First-principles data

1. orthorhombic Sn₅ZnP₂BiAs in #38: PET-MAD-S 1.6 (machine-learned potential) atomic volume 27.4 Å³/atom
2. InPO4 in I41/amd: MACE-MPA-0+D3(BJ) (machine-learned potential) bulk elastic modulus 160 GPa [measured: InPO4 (Cmcm): bulk modulus = 97 GPa (powder, synchrotron XRD in a diamond anvil cell)]
3. orthorhombic ordered Ge₀.₂₅Si₀.₇₅O₂ in #65, (010) plane strained biaxially by +1.5%: PET-MAD-S 1.6 (machine-learned potential) lowest ω_opt(Γ) (< 0 if imaginary) 227.3 cm-1
4. rhombohedral HfSiC₂ in #160: PBE (remark: without LO-TO splitting) ω_max(Γ) 766 cm-1
5. SbAlNP in R3m: PBE lowest ω_opt(Γ) (< 0 if imaginary) 113.4 cm-1
6. rhombohedral AlAg intermetallic in #166: PBE DOS within ~0.2 eV of E_F 0.333 states/eV per atom, average Fermi velocity 9.747 10⁵ m/s, unscreened plasma energy averaged over polarisation directions 8.105 eV, basal-plane Drude plasma energy ħω_p 8.554 eV, c-axis Drude plasma frequency 7.124 eV, bulk resistivity × MFP, directional mean 8.435 10⁻¹⁶ Ω m²
7. hexagonal Ca₃S₂Se in #187: SCAN CBM effective mass 0.61 m0
8. triclinic Cs₃MnF₆ (cesium manganese fluoride) in #2: PBE+U net magnetic moment μ 0.40 μB/atom